Calculated properties

We ran r2SCAN+SOC on CaGe₂MgP₄ in I4̄, tetragonal and found that its volume is 22.9 Å³ per atom.

When CdZr2N in R3m is calculated with vdW-DF2, the formation energy is -0.88 eV per atom.

When ordered Mg₀.₇₅Zn₀.₂₅O in Pm3̄m, cubic is calculated with PET-MAD-S 1.6 (machine-learned potential), the mean lattice thermal conductivity at 300 K is 19.61 W/(m K) and the mean lattice thermal conductivity at 300 K with a single isotope of each element is 20.46 W/(m K).

When ordered Rb₀.₅Cs₀.₅NaSe₀.₅S₀.₅ in Imm2, orthorhombic is calculated with EV93, the electron effective mass is 0.31 electron masses.

When ordered In₀.₆Ga₀.₂Al₀.₂As in Imm2, orthorhombic is calculated with r2SCAN, the lowest optical phonon at the zone centre (negative if imaginary) is 47.42 cm⁻¹, the mean lattice thermal conductivity at 300 K is 15.98 W/(m K) and the mean lattice thermal conductivity at 300 K with a single isotope of each element is 16.02 W/(m K).

When GaPdRhZn in P4mm, tetragonal is calculated with r2SCAN, the volume is 13.7 Å³ per atom.

We ran SCAN+rVV10 on HfZrTi2S8 in P3m1 and found that its formation energy is -1.68 eV per atom.

We ran PET-OMat-S+D3(BJ) (machine-learned potential) on BBrClI in P2₁/m, monoclinic and found that its volume is 32.7 Å³ per atom.

We ran r2SCAN on burnt lime in P6₃/mmc, hexagonal and found that its lowest optical phonon at the zone centre (negative if imaginary) is 183.6 cm⁻¹, its mean lattice thermal conductivity at 300 K is 17.44 W/(m K), its lattice thermal conductivity across the c axis at 300 K is 16.98 W/(m K), its lattice thermal conductivity along the c axis at 300 K is 18.35 W/(m K) and its mean lattice thermal conductivity at 300 K with a single isotope of each element is 17.93 W/(m K). In the lab, CaO (Fm-3m) shows a thermal conductivity of 13.9 W/(m K) (ceramic, pore-free), a thermal conductivity of 14 W/(m K) (ceramic, pore-free) and a thermal conductivity of 27 W/(m K) (300 K).

We ran HSE06 on MoPd4 in I4/m (+3% biaxial strain in the (001) plane, other dimensions held) and found that its calculated band gap is 0.00 eV.

We ran HSE06 on Al3B4N7 in R3m and found that its calculated band gap is 4.39 eV.

When BiSb₃Ti₄Zr₄ in Amm2, orthorhombic is calculated with r2SCAN (remark: doubtful: the cell and its end members may not have kept one structure), the energy of mixing from TiZrBi and TiZrSb in the I4/mmm structure is 3.134 meV/atom.

When In3Te4 in R-3m (+0.5% biaxial strain in the (0001) plane) is calculated with rVV10, the volume is 32.5 Å³ per atom.

We ran LDA on AgF₆Ti in P1̄, triclinic (+1% biaxial strain in the (001) plane) (remark: doubtful: the gap is so narrow that the bands may be crossed or inverted) and found that its calculated band gap is 0.04 eV.

When AuCuNi₂Sn₈ in I4/mmm, tetragonal is calculated with r2SCAN, the formation energy is -0.03 eV per atom.

When InAlO3 in R3m (-2.4% biaxial strain in the (11-20) plane) is calculated with PBEsol, the energy relative to the unstrained cell is 12.36 meV/atom and the mean in-plane stress, positive in tension is -7.195 GPa.

We ran r2SCAN on Mg₂O₆SrTe in R3̄, rhombohedral (at 2.5 GPa) (remark: without LO-TO splitting) and found that its highest zone-center phonon is 765 cm⁻¹.

We ran evGW0@r2SCAN on C₃Si₂Ti in P3m1, trigonal (on the lattice of TaSi2C3) and found that its calculated smallest direct gap is 1.987 eV.

We ran vdW-DF-cx on MoReV₂ in F4̄3m, cubic and found that its calculated band gap is 0.00 eV.

When As₃HfHgLa in P2₁/m, monoclinic is calculated with PBEsol, the calculated band gap is 0.00 eV.

We ran PET-OMAD-S (machine-learned potential) on rubidium germyl in R3m, rhombohedral (on the lattice of CsGeH3) and found that its lowest optical phonon at the zone centre (negative if imaginary) is 44.99 cm⁻¹.

We ran r2SCAN on Sc₂CH₂ in P3̄m1, trigonal and found that its lattice constant a is 3.364 Å, its lattice constant c is 5.499 Å, its density is 3.203 g/cm³, its mean distance to the nearest neighbour is 2.159 Å, its shortest distance from Sc to its first shell of neighbours is 2.123 Å and its longest distance from Sc to its first shell of neighbours is 2.302 Å.

When ordered Zn₂AsI₀.₅Br₀.₅ in I4̄, tetragonal (+0.8% biaxial strain in the (100) plane) is calculated with PBEsol, the calculated smallest direct gap is 1.112 eV.

When HfW3B4 in Pmm2 is calculated with r2SCAN, the formation energy is -0.53 eV per atom.

We ran SevenNet-0 (machine-learned potential) on Ag₈In₃Sn in Imm2, orthorhombic and found that its shear modulus (Hill average) is 10.83 GPa, its Young's modulus (Hill average) is 30.89 GPa, its highest zone-centre vibration of the computed cell is 130.2 cm⁻¹, its energy of mixing from Ag2In and Ag2Sn in the Cmcm structure is -1.489 meV/atom, its Poisson's ratio (Hill average) is 0.426 and its longitudinal speed of sound in a polycrystal is 3.019 km/s.

When AgAsO₄Zn in Cmcm, orthorhombic is calculated with PBEsol (remark: doubtful), the hole mass (harmonic mean over directions) is 1.399 m_e.

When IrN₂PdSr₂ in Pmmm, orthorhombic is calculated with r2SCAN+rVV10, the formation energy is -0.71 eV per atom.

When GeMg₃N₃ in R3̄, rhombohedral is calculated with PBEsol (remark: doubtful), the lattice thermal conductivity along the c axis at 300 K is 3.482 W/(m K).

We ran r2SCAN on ordered MoSn₁.₅Si₀.₅ in Fmm2, orthorhombic and found that its formation energy is 0.12 eV per atom.

When AsAuLaNa in F4̄3m, cubic is calculated with SCAN, the volume is 24.0 Å³ per atom.

We ran PET-MAD-S 1.6 (machine-learned potential) on Au₂CaSrZn in Imm2, orthorhombic (+2% uniaxial strain along [001], other dimensions held) (remark: without LO-TO splitting) and found that its highest zone-center phonon is 151 cm⁻¹.

We ran r2SCAN on Ba₄HfO₈Sn in Cmmm, orthorhombic and found that its mean lattice thermal conductivity at 300 K is 4.887 W/(m K) and its mean lattice thermal conductivity at 300 K with a single isotope of each element is 4.903 W/(m K).